{"formula": "trigonal molybdenum sulfoselenide", "sg": "P3̄m1, No. 164", "xc": "r2SCAN+rVV10", "average volume per atom [Å³/atom]": 20}
{"formula": "Pb₀.₅Sn₀.₅O", "sg": "P4/nmm, No. 129", "case": "random solid solution", "xc": "r2SCAN+rVV10", "average volume per atom [Å³/atom]": 19}
{"formula": "rhombohedral BiSb₃Te₆", "sg": "R3m, No. 160", "xc": "r2SCAN+rVV10", "average volume per atom [Å³/atom]": 33}
{"formula": "SnTe0.233As0.767", "sg": "Fm-3m", "case": "random alloy", "xc": "r2SCAN+rVV10", "remark": "The cell didn't keep the structure that is given, since the atoms of one kind of site moved 0.17 Å together and it was strained by 5%, so its values are those of a distorted form", "average volume per atom [Å³/atom]": 26}
{"formula": "MnRhSe2", "sg": "Pmm2", "xc": "r2SCAN+rVV10", "average volume per atom [Å³/atom]": 21}
{"formula": "MnCrB", "sg": "I4/mcm, No. 140", "case": "random solid solution", "xc": "DFT (r2SCAN)", "average volume per atom [Å³/atom]": 9}
{"formula": "ScNb₀.₅Ta₀.₅O₄", "sg": "P2/c, No. 13", "case": "random solid solution", "xc": "DFT (r2SCAN)", "average volume per atom [Å³/atom]": 12}
{"formula": "AgSH", "sg": "Aem2", "xc": "r2SCAN+rVV10", "average volume per atom [Å³/atom]": 18}
{"formula": "rhombohedral Sn₃ZnSb₄", "sg": "R3m, No. 160", "xc": "r2SCAN+rVV10", "average volume per atom [Å³/atom]": 35}
{"formula": "marcasite-type RuAs2", "sg": "Pnnm", "xc": "DFT (r2SCAN)", "average volume per atom [Å³/atom]": 17, "measured": "volume 16.61 Å³/atom (diffraction)"}
{"formula": "Bi₂Sb₂Te₃", "sg": "R3̄m, No. 166", "case": "random solid solution", "xc": "r2SCAN+rVV10", "average volume per atom [Å³/atom]": 34}
{"formula": "Zr₃Si₀.₇₅As₀.₂₅", "sg": "P4₂/n, No. 86", "case": "random solid solution", "xc": "DFT (r2SCAN)", "average volume per atom [Å³/atom]": 21}
{"formula": "PtS2Cl2", "sg": "C2/m", "xc": "r2SCAN+rVV10", "average volume per atom [Å³/atom]": 21}
{"formula": "(La₀.₂₅Lu₀.₇₅)₂O₃", "sg": "Ia3̄, No. 206", "case": "random solid solution", "xc": "DFT (r2SCAN)", "average volume per atom [Å³/atom]": 15}
{"formula": "NiAl₀.₂₃₃Zn₀.₇₆₇", "sg": "Pm3̄m, No. 221", "case": "random solid solution", "xc": "DFT (r2SCAN)", "average volume per atom [Å³/atom]": 12}
{"formula": "orthorhombic aluminium tetraoxycarbide", "sg": "Cmc2₁, No. 36", "xc": "DFT (r2SCAN)", "average volume per atom [Å³/atom]": 12, "measured": "volume 12.46 Å³/atom (diffraction)"}
{"formula": "As1.267Sb0.733Te3", "sg": "R-3m", "case": "random alloy", "xc": "r2SCAN+rVV10", "average volume per atom [Å³/atom]": 30}
{"formula": "NiTi0.25Mn0.75O3", "sg": "R-3", "case": "random alloy", "xc": "r2SCAN+U", "average volume per atom [Å³/atom]": 10}
{"formula": "triclinic GeTeSe", "sg": "P1, No. 1", "xc": "r2SCAN+rVV10", "average volume per atom [Å³/atom]": 31}
{"formula": "Co₀.₅Sc₀.₅Pt₃", "sg": "Pm3̄m, No. 221", "case": "random solid solution", "xc": "DFT (r2SCAN)", "average volume per atom [Å³/atom]": 15}
{"formula": "rhombohedral SrBa₂TeO₆", "sg": "R3̄, No. 148", "xc": "DFT (r2SCAN)", "average volume per atom [Å³/atom]": 16}
{"formula": "InPAs (24.4% As)", "sg": "F4̄3m, No. 216", "case": "random solid solution", "xc": "r2SCAN+rVV10", "average volume per atom [Å³/atom]": 26}
{"formula": "GdInI6", "sg": "C2", "xc": "r2SCAN+rVV10", "average volume per atom [Å³/atom]": 41}
{"formula": "CdSn₀.₁Ge₀.₉As₂", "sg": "I4̄2d, No. 122", "case": "random solid solution", "xc": "r2SCAN+rVV10", "average volume per atom [Å³/atom]": 25}